[DFT-r2SCAN] IrY2H2 [I4/mmm] (remark: the magnetic order is undecided): site magnetic moment (max.) = 0.17 μB, μ_0M_s = 0.01 T, magnitude of the spin polarisation of the Fermi-level density of states = 23 %, ferromagnetic stabilization energy relative to the lowest competing magnetic order = 0.0 meV per magnetic atom
[r2SCAN+rVV10] ThOF [F-43m] (remark: the magnetic order is undecided): site magnetic moment (max.) = 0.16 μB, μ_0M_s = 0.17 T, magnitude of the spin polarisation of the Fermi-level density of states = 54 %
[DFT-r2SCAN] CoRuS4 [P21/c]: site magnetic moment (max.) = 1.15 μB, μ_0M_s = 0.13 T, magnitude of the spin polarisation of the Fermi-level density of states = 100 %, ferromagnetic stabilization energy relative to the lowest competing magnetic order = 27 meV per magnetic atom
[DFT-r2SCAN] Al3Re [Immm]: site magnetic moment (max.) = 0.43 μB, μ_0M_s = 0.00 T, magnitude of the spin polarisation of the Fermi-level density of states = 0.0 %
[DFT-r2SCAN] FeMgGdH6 [F-43m] (remark: the magnetic order is undecided): site magnetic moment (max.) = 6.93 μB, μ_0M_s = 1.23 T, magnitude of the spin polarisation of the Fermi-level density of states = 100 %, ferromagnetic stabilization energy relative to the lowest competing magnetic order = 2 meV per magnetic atom
[DFT-r2SCAN] CrBaS2 [P4/nmm] (remark: the magnetic order is undecided): site magnetic moment (max.) = 3.31 μB, μ_0M_s = 0.00 T, ferromagnetic stabilization energy relative to the lowest competing magnetic order = -4 meV per magnetic atom
[r2SCAN+U] MoLi2F5 [I4/m]: site magnetic moment (max.) = 1.76 μB, μ_0M_s = 0.00 T, ferromagnetic stabilization energy relative to the lowest competing magnetic order = -13 meV per magnetic atom
[r2SCAN+U] double perovskite CrFeLa2O6 [R-3]: site magnetic moment (max.) = 3.97 μB, μ_0M_s = 0.19 T, ferromagnetic stabilization energy relative to the lowest competing magnetic order = -22 meV per magnetic atom
[DFT-PBEsol] NbTe [Fm-3m] (remark: the magnetic order is undecided): site magnetic moment (max.) = 0.62 μB, μ_0M_s = 0.00 T, magnitude of the spin polarisation of the Fermi-level density of states = 0.0 %, ferromagnetic stabilization energy relative to the lowest competing magnetic order = -4 meV per magnetic atom
[DFT-r2SCAN] TbMn2Si2 [I4/mmm] (remark: 4f moments left out): site magnetic moment (max.) = 3.20 μB, μ_0M_s = 0.00 T, magnitude of the spin polarisation of the Fermi-level density of states = 0.0 %, ferromagnetic stabilization energy relative to the lowest competing magnetic order = -38 meV per magnetic atom; vs observed: ordered moment 8.9 μB (for Tb, 4.2 K, neutron powder diffraction), saturation moment per atom 1.12 μB (ThCr2Si2 type, powder, 4.2 K, at 20 kOe, Faraday method)
[DFT-r2SCAN] PaYH6 [Pm-3]: site magnetic moment (max.) = 0.77 μB, μ_0M_s = 0.24 T, magnitude of the spin polarisation of the Fermi-level density of states = 69 %, ferromagnetic stabilization energy relative to the lowest competing magnetic order = 17 meV per magnetic atom
[r2SCAN+U] FeF2 [Pbca]: site magnetic moment (max.) = 3.49 μB, μ_0M_s = 0.00 T, ferromagnetic stabilization energy relative to the lowest competing magnetic order = -11 meV per magnetic atom; vs observed: FeF2 (P42/mnm): ordered moment 4 μB (for Fe, 23 K); FeF2 (amorphous): saturation moment per atom 1.3 μB (film, approximate; saturated at high field, below 21 K, magnetization)
[DFT-r2SCAN] RuAsO4 [Cmmm]: site magnetic moment (max.) = 0.62 μB, μ_0M_s = 0.00 T, magnitude of the spin polarisation of the Fermi-level density of states = 0.0 %, ferromagnetic stabilization energy relative to the lowest competing magnetic order = -34 meV per magnetic atom
[r2SCAN+rVV10] NbBa2O2F3 [I-4m2]: site magnetic moment (max.) = 0.77 μB, μ_0M_s = 0.00 T, magnitude of the spin polarisation of the Fermi-level density of states = 0.0 %, ferromagnetic stabilization energy relative to the lowest competing magnetic order = -107 meV per magnetic atom
[r2SCAN+rVV10] CrInS2 [Cm]: site magnetic moment (max.) = 2.70 μB, μ_0M_s = 0.00 T, ferromagnetic stabilization energy relative to the lowest competing magnetic order = -18.7 meV per magnetic atom
[DFT-r2SCAN] alpha-MnAs: site magnetic moment (max.) = 3.73 μB, μ_0M_s = 1.23 T, magnitude of the spin polarisation of the Fermi-level density of states = 7 %, ferromagnetic stabilization energy relative to the lowest competing magnetic order = 75 meV per magnetic atom; vs observed: ordered moment 3.4 μB (NiAs type, for Mn), saturation magnetisation 1.09 T (0 K)
[DFT-r2SCAN] TcTiZr [I4mm] (remark: the magnetic order is undecided): site magnetic moment (max.) = 0.40 μB, μ_0M_s = 0.00 T, magnitude of the spin polarisation of the Fermi-level density of states = 0.0 %, ferromagnetic stabilization energy relative to the lowest competing magnetic order = -1.8 meV per magnetic atom
[DFT-r2SCAN] Ti2DyO5 [Pbam] (remark: 4f moments left out): site magnetic moment (max.) = 0.48 μB, μ_0M_s = 0.00 T, ferromagnetic stabilization energy relative to the lowest competing magnetic order = -9 meV per magnetic atom
[r2SCAN+rVV10] ThCr2Si2-type Co2SrP2 (remark: the magnetic order is undecided): site magnetic moment (max.) = 0.56 μB, μ_0M_s = 0.15 T, magnitude of the spin polarisation of the Fermi-level density of states = 27 %, ferromagnetic stabilization energy relative to the lowest competing magnetic order = 2 meV per magnetic atom
[DFT-r2SCAN] millerite (NiS) [R3m]: site magnetic moment (max.) = 0.57 μB, μ_0M_s = 0.00 T, magnitude of the spin polarisation of the Fermi-level density of states = 0.0 %, ferromagnetic stabilization energy relative to the lowest competing magnetic order = -4.7 meV per magnetic atom; vs observed: NiS (phase not stated): ordered moment 1.7 μB (for Ni, antiferromagnetic phase, absolute moment)
[DFT-r2SCAN] ZrTi2AlH [P4/mmm]: site magnetic moment (max.) = 0.45 μB, μ_0M_s = 0.00 T, magnitude of the spin polarisation of the Fermi-level density of states = 0.0 %, ferromagnetic stabilization energy relative to the lowest competing magnetic order = -10.5 meV per magnetic atom
[DFT-r2SCAN] Hf3Zr3CoIn2 [P-62m] (remark: the magnetic order is undecided): site magnetic moment (max.) = 0.12 μB, μ_0M_s = 0.05 T, magnitude of the spin polarisation of the Fermi-level density of states = 21 %, ferromagnetic stabilization energy relative to the lowest competing magnetic order = 1.8 meV per magnetic atom
[DFT-PBEsol] ScVIr5P2 [P4/mmm] (remark: the magnetic order is undecided): site magnetic moment (max.) = 0.30 μB, μ_0M_s = 0.02 T, magnitude of the spin polarisation of the Fermi-level density of states = 26 %, ferromagnetic stabilization energy relative to the lowest competing magnetic order = 0.0 meV per magnetic atom
[DFT-r2SCAN] antiperovskite AgMn3N: site magnetic moment (max.) = 3.30 μB, μ_0M_s = 1.96 T, magnitude of the spin polarisation of the Fermi-level density of states = 19 %, ferromagnetic stabilization energy relative to the lowest competing magnetic order = 12.1 meV per magnetic atom; vs observed: ordered moment 3.1 μB (powder, for Mn, 4.2 K, neutron diffraction)
[DFT-r2SCAN] LiMoP [F-43m]: site magnetic moment (max.) = 0.75 μB, μ_0M_s = 0.29 T, magnitude of the spin polarisation of the Fermi-level density of states = 50 %, ferromagnetic stabilization energy relative to the lowest competing magnetic order = 9 meV per magnetic atom
[r2SCAN+U] CrLi2O3 [C2/m]: site magnetic moment (max.) = 1.67 μB, μ_0M_s = 0.00 T, ferromagnetic stabilization energy relative to the lowest competing magnetic order = -7 meV per magnetic atom
[r2SCAN+rVV10] EuTe2 [P4/nmm] (remark: the magnetic order is undecided): site magnetic moment (max.) = 6.67 μB, μ_0M_s = 0.81 T, magnitude of the spin polarisation of the Fermi-level density of states = 77 %, ferromagnetic stabilization energy relative to the lowest competing magnetic order = 0.0 meV per magnetic atom
[DFT-r2SCAN] ZrBe [Cmcm] (remark: the magnetic order is undecided): site magnetic moment (max.) = 0.20 μB, μ_0M_s = 0.00 T, magnitude of the spin polarisation of the Fermi-level density of states = 0.0 %, ferromagnetic stabilization energy relative to the lowest competing magnetic order = -1 meV per magnetic atom
[r2SCAN+rVV10] Ni2Y2I [P-6m2] (remark: the magnetic order is undecided): site magnetic moment (max.) = 0.17 μB, μ_0M_s = 0.03 T, magnitude of the spin polarisation of the Fermi-level density of states = 36 %, ferromagnetic stabilization energy relative to the lowest competing magnetic order = 3 meV per magnetic atom
[DFT-r2SCAN] CuLi2O2 [C2/m]: site magnetic moment (max.) = 0.63 μB, μ_0M_s = 0.00 T, ferromagnetic stabilization energy relative to the lowest competing magnetic order = -7 meV per magnetic atom; vs observed: CuLi2O2 (Immm): saturation moment per atom 0.198 μB (single crystal, in a saturating field, 1.45 K, pulsed-field magnetization to 60 T); CuLi2O2 (orthorhombic Immm): ordered moment 0.96 μB (for Cu, powder neutron diffraction)
[r2SCAN+rVV10] CrSeBr [Pmmn] (remark: the magnetic order is undecided): site magnetic moment (max.) = 2.91 μB, μ_0M_s = 0.49 T, ferromagnetic stabilization energy relative to the lowest competing magnetic order = 0.0 meV per magnetic atom
[r2SCAN+U+rVV10] MnAg2Cl4 [Cmmm] (remark: the magnetic order is undecided): site magnetic moment (max.) = 4.51 μB, μ_0M_s = 0.00 T, ferromagnetic stabilization energy relative to the lowest competing magnetic order = 0.0 meV per magnetic atom